Calculated properties

CF4 (space group C2/c), at 8 GPa
functional: r²SCAN+D3(BJ)
calculated bandgap energy: 11.5 eV

ZnSn2O5 (space group C2/c)
functional: MACE-MPA-0 (machine-learned potential)
remark: without LO-TO splitting
ω_max(Γ): 695 cm^-1

CdMg3S2Te2 (space group R3m)
functional: HSE
calculated bandgap energy: 1.6 eV

MnPtGe (space group P6_3/mmc)
functional: HSE
remark: doubtful: it includes the strain energy of another functional's geometry
formation energy per atom: -0.5 eV atom⁻¹

Cr2Ir (space group Fd-3m), +1% biaxial strain in the (001) plane
functional: optB86b-vdW
mean density of states in a window of roughly ±0.2 eV centred on E_F: 0.791 states/eV per atom

Be2HgSe3 (space group Cc)
functional: GGA-PBEsol
hole effective mass (harmonic mean over directions): 0.358 m_0

BeP2 (space group P2_1/c), -0.5% biaxial strain in the (010) plane
functional: GLLB-SC
remark: doubtful
m_e*: 0.44 m_0

C5H3ClN2O2 (space group P1), at 4 GPa
functional: PET-MAD-S 1.6+D3(BJ) (machine-learned potential)
volume per atom: 10 Å3/atom
observed: C5H3ClN2O2 (P1) at ambient pressure: volume 11.50 Å³/atom (100 K, diffraction)

Cr4PtPdNi2 (space group Cmmm), at 10 GPa
functional: GGA-PBEsol
Debye temperature (elastic): 512.0 K

SnPbS2 (space group Pmmm)
functional: r²SCAN
a-axis length: 4.166 angstrom
cell length b: 5.900 angstrom
lattice parameter c: 12.51 angstrom
ρ_calc: 6.318 g/cm3
average nearest-neighbor distance: 2.924 angstrom
observed: SnPbS2 (teallite, Pnma): density 6.4 g/cm³

CoPtFe6 (space group P-6m2)
functional: r²SCAN
remark: not the ground state
volume per atom: 13 Å3/atom

CdPd2Zn (space group Fm-3m)
functional: HSEsol
volume per atom: 15 Å3/atom